{"compound": "GaSF", "space_group": "R3m", "system": "at 6 GPa", "method": "rVV10", "volume [Å³ per atom]": 17}
{"compound": "Mg2CoZn2Hg", "space_group": "C2/m", "system": "on the lattice of Mg2CoZn2Cu", "method": "PET-OMat-S (machine-learned potential)", "remark": "without LO-TO splitting", "highest phonon wavenumber at q = 0 (without LO–TO splitting) [cm-1]": 353}
{"compound": "LaSF", "space_group": "P-6m2", "system": "on the lattice of LaSeF", "method": "B3PW91", "calculated VBM–CBM gap [eV]": 3.1, "experiment": "unstrained LaSF (P4/nmm): band gap = 2.8 eV (optical absorption edge)"}
{"compound": "ordered Ta0.75Nb0.25As", "space_group": "C2", "method": "GGA-PBEsol", "lowest optical phonon frequency at Γ (imaginary shown as negative) [cm-1]": 100.3}